{"formula": "AgCuCd4", "sg": "#12", "xc": "HSE06", "remark": "doubtful: it includes the strain energy of another functional's geometry", "E_f [eV per atom]": 0.0}
{"formula": "Co7Ag", "sg": "#42", "case": "biaxially strained by +3% in the (001) plane", "xc": "EAM (force field)", "atomic volume [Å³/atom]": 12}
{"formula": "Cd3In", "sg": "#221", "case": "biaxially strained by +2.4% in the (001) plane", "xc": "WC", "DOS near EF (about ±0.2 eV) [states/eV per atom]": 0.378, "average Fermi velocity [10⁵ m/s]": 12.99, "half-trace of the in-plane stress tensor (compression negative) [GPa]": 2.017}
{"formula": "C4H8N2S2", "sg": "C2/c", "case": "at 4 GPa", "xc": "rVV10", "harmonic average of the effective mass of holes over crystal directions [mₑ]": 2.073}
{"formula": "indium(III) fluoride", "sg": "#167", "case": "under biaxial strain of -3% in the (0001) plane, other dimensions fixed", "xc": "r²SCAN", "electron band mass [mₑ]": 0.49}
{"formula": "Na2ScCoO4", "sg": "#10", "xc": "HSE12s", "theoretical band gap [eV]": 4.5}
{"formula": "rhombohedral BiFeO3", "sg": "R3c", "case": "+5.4% shear strain between [0001] and [11-20]", "xc": "r²SCAN", "remark": "doubtful: two programs disagree under PBEsol", "harmonic average of the effective mass of holes over crystal directions [mₑ]": 2.058}
{"formula": "wurtzite mercuric telluride", "xc": "HSE06", "atomic volume [Å³/atom]": 35, "observed": "HgTe (F-43m): volume 33.70 Å³/atom (diffraction)"}
{"formula": "TiNbSi2As2", "sg": "#99", "xc": "HSEsol", "minimum optical phonon frequency ω_min at the Γ point (imaginary modes negative) [cm-1]": 121.8}
{"formula": "ordered In0.2Ga0.2Al0.6Sb", "sg": "#160", "case": "biaxially strained by +3% in the (0001) plane", "xc": "PET-OMat-S (machine-learned potential)", "atomic volume [Å³/atom]": 33}
{"formula": "TiPt2SSe5", "sg": "P3m1", "xc": "HSE06+D3(BJ)", "remark": "doubtful: it includes the strain energy of another functional's geometry", "E_f [eV per atom]": -0.7}
{"formula": "A15 Nb3Au", "xc": "r²SCAN", "K0 [GPa]": 193}
{"formula": "C26H10N4", "sg": "#2", "case": "pressure: 4 GPa", "xc": "r2SCAN+rVV10", "atomic volume [Å³/atom]": 9, "observed": "C26H10N4 (P-1) at ambient pressure: volume 12.45 Å³/atom (100 K, diffraction)"}
{"formula": "NbMn2Te6", "sg": "#12", "xc": "PBEsol", "theoretical band gap [eV]": 0.0}
{"formula": "ordered Mg0.4Hg0.4Zn0.2Te", "sg": "#119", "case": "biaxially strained by +2% in the (001) plane", "xc": "r²SCAN", "unit-cell edge length a [Å]": 4.647, "cell length c [Å]": 31.32, "crystal density [g/cm³]": 5.662, "mean distance to the closest neighbouring atom [Å]": 2.786, "shortest Te–neighbor distance in the first coordination shell [Å]": 2.716, "longest Te bond length in the first coordination shell [Å]": 2.855}
{"formula": "BaAl4O7", "sg": "#15", "xc": "MACE-MPA-0 (machine-learned potential)", "atomic volume [Å³/atom]": 14}
{"formula": "NiTe2", "sg": "Pa-3", "xc": "r²SCAN", "longitudinal wave speed cL in a polycrystal [km s⁻¹]": 4.056, "polycrystalline transverse sound velocity [km s⁻¹]": 2.158, "Debye temperature ΘD from the average sound velocity [K]": 256.9}
{"formula": "YNi4SnAl2", "sg": "R-3m", "case": "on the lattice of YNi4GaAl2", "xc": "PBEsol", "K0 [GPa]": 149}
{"formula": "Ti2Nb2Ge3", "sg": "#166", "xc": "MACE-MPA-0 (machine-learned potential)", "remark": "doubtful: it relaxed to a cell whose proportions differ from the given one's by over 8%", "atomic volume [Å³/atom]": 18}
{"formula": "Sc5In2N7", "sg": "#12", "case": "C2/m configuration, 38% heteroatomic pairs", "xc": "r²SCAN", "electron band mass [mₑ]": 0.48}
{"formula": "InSnO3", "sg": "P-31m", "case": "-2.4% biaxial strain in the (0001) plane", "xc": "PBEsol+D3", "elastic strain energy [meV/atom]": 9.936, "half-trace of the in-plane stress tensor (compression negative) [GPa]": -3.901}
{"formula": "C6H14N2O10", "sg": "#2", "xc": "r2SCAN+D3(BJ)", "K0 [GPa]": 20}
{"formula": "BaCaMnO4", "sg": "I4mm", "case": "+1.5% uniaxial strain along [001]", "xc": "HSE06", "magnetic moment per atom [μB/atom]": 0.0}
{"formula": "A15 V3Sn", "case": "biaxially strained by -0.5% in the (111) plane", "xc": "r2SCAN+SOC", "atomic volume [Å³/atom]": 15, "observed": "unstrained V3Sn (Pm-3n): volume 15.35 Å³/atom (diffraction)"}